Calculated properties

## triclinic La3O18Si6V (No. 1)
HSE06 results
theoretical bandgap energy: 3.55 eV

## monoclinic BiN20Nb15 (No. 8)
r2SCAN results
theoretical bandgap energy: 0.00 eV

## monoclinic B16FeP16Si31 (No. 5)
r2SCAN results
shear modulus G: 103 GPa
E: 242 GPa

## tetragonal MgP3Pt7Sr2 (No. 119)
r2SCAN results
net magnetization: 0.00 Bohr magnetons per atom

## zeta-Cu10Sn3 (No. 176)
r2SCAN results
mass density: 9.15 g/cm3
energy above the convex hull of competing phases: 30 meV atom⁻¹
crystal binding energy relative to isolated atoms: 3.71 eV/atom
density of states at the Fermi level: 0.22 per eV per atom
experiment: Cu10Sn3 (ζ-bronze, P63): density 8.95 g/cm³ (directly measured density)

## orthorhombic F8K2Mn (No. 62)
r²SCAN+rVV10 results
formation enthalpy: -2.28 eV/atom

## Sr2Pd3Sb3 (Immm)
r2SCAN results
mean atomic volume: 25.0 Å^3/atom

## cubic Bi8FeNi7Y8(111) slab (No. 216)
r2SCAN results
surface energy γ: 1.30 J/m^2

## Sc3Ge2 (P4/mbm), (221) surface
r2SCAN results
surface energy γ: 1.31 J/m^2

## cubic Li3N2Y (No. 206)
r2SCAN results
mean atomic volume: 11.9 Å^3/atom

## tetragonal K2SnSrTe4 (No. 121)
HSE06 results
theoretical bandgap energy: 1.63 eV

## TlTiSbO6 (P312)
r2SCAN results
mean atomic volume: 12.3 Å^3/atom

## cubic PoTb (No. 225)
r²SCAN+rVV10 results
mean atomic volume: 31.3 Å^3/atom
experiment: volume 30.58 Å³/atom (diffraction)

## Nd3B2N4 (Immm), (101) surface
r2SCAN results
WF: 2.65 eV

## 4H hexagonal Ag(20-21) slab
r2SCAN results
WF: 4.31 eV
experiment: Ag (phase not stated): work function 4.1 eV (adjusted value, contact potential)

## Cd12Zn3PdTe16 (I-42m)
r²SCAN+rVV10 results
K0: 44 GPa

## orthorhombic La3Ni2Sn3 (No. 63)
r2SCAN results
mean atomic volume: 25.2 Å^3/atom

## W2Al3Ge (P1)
r2SCAN results
mean atomic volume: 15.0 Å^3/atom

## tetragonal NiRh3(111) slab (No. 139)
PBEsol results
surface energy γ: 2.64 J/m^2

## triclinic GePd4 (No. 2)
PBEsol results
shear modulus G: 43 GPa
E: 120 GPa

## α-Al3Y
r2SCAN results
K0: 74 GPa

## orthorhombic GePdY(031) slab (No. 44)
RPBE results
DFT (RPBE) adsorption energy for O*: -1.617 eV

## cubic MoNa2O4 (No. 227)
r²SCAN+rVV10 results
mean atomic volume: 13.1 Å^3/atom
experiment: volume 13.50 Å³/atom (298 K, diffraction)

## tetragonal GeO4Pb2(110) slab (No. 135)
r²SCAN+rVV10 results
surface energy γ: 0.49 J/m^2